Calculated properties

PBEsol predicts that CoPd2Ge7Sb (No. 1) has a ΔEf of -0.11 eV per atom.
PBEsol predicts that the neutral O_{i} defect in Sc2Ga2AlN5 (No. 12) (simulation box of 30 atoms) has a calculated largest gap near EF of 1.416 eV and a calculated energy of the lowest unoccupied state relative to the highest occupied state of 1.416 eV.
r2SCAN gives the neutral Al_{Ir} defect (site 3 of 3) in La2Ir4AlSn3 (No. 115) (30-atom host supercell, chemical potentials taken from the elemental phases) a formation enthalpy of 0.75 eV.
r2SCAN gives a (10-11)-oriented surface of Co7Pt6 (No. 166) (12.1 Å thick film) a surface energy per unit area of 1.93 J/m².
HSE06 predicts that a (100)-oriented surface of CdSnWO6 (No. 102) (7.3 Å thick film) has a surface energy per unit area of 0.81 J/m².
HSE06+D3(BJ) gives a 2D form of TiSnSe2Te2 (No. 10) (number of layers: 1) (remark: doubtful) an E_vac − EF of 5.47 eV.
BEEF-vdW gives the Sb_{Nb} defect (site 1 of 2) in CoNb3S6 (No. 182) (1 of 12 replaced) (remark: doubtful: a missing or small moment may come from starting with too little spin, or none) a DOS within ~0.4 eV of EF of 0.539 states/eV per atom.
r2SCAN gives GeSiC (No. 1) an a of 3.368 Å, a unit cell dimension b of 6.097 Å and a c lattice constant of 8.992 Å.
PBEsol+DMFT gives the neutral v_{Pd} defect in VPdS2 (No. 187) (simulation box of 36 atoms) a maximum dynamically screened moment of a d shell in the paramagnetic state of 0.379 μ_B and a maximum equal-time d-shell moment of 1.824 μ_B.
PBEsol predicts that the Al_{Pd} defect (4-fold site) in Fe2P-type Pd2Ge (dopant: Al, 8.33%) has a DOS within ~0.4 eV of EF of 0.264 states/eV per atom.
B1WC predicts that the neutral Fe_{Si} defect in L21 ZrFe2Si (simulation box of 32 atoms) (remark: doubtful: the moment doesn't fit the electron count, so bands are partly filled on this k-mesh) has a calculated largest gap near EF of 0.683 eV, a calculated energy of the lowest unoccupied state relative to the highest occupied state of 0.000 eV, a total magnetic moment per cell of 4.75 μ_B and a largest single-site spin moment (m_max) of 3.345 μ_B.
r2SCAN0 predicts that the Nb_{Ag} defect in AgAlO2 (No. 194) (1 of 8 replaced) (remark: doubtful: the moment doesn't fit the electron count, so bands are partly filled on this k-mesh) has a calculated largest gap near EF of 0.207 eV, a calculated energy of the lowest unoccupied state relative to the highest occupied state of 0.000 eV, a total magnetic moment per cell of 1 μ_B and a largest single-site spin moment (m_max) of 0.766 μ_B. Experiment gives undoped AgAlO2 (Pna21) a band gap of 2.95 eV (powder).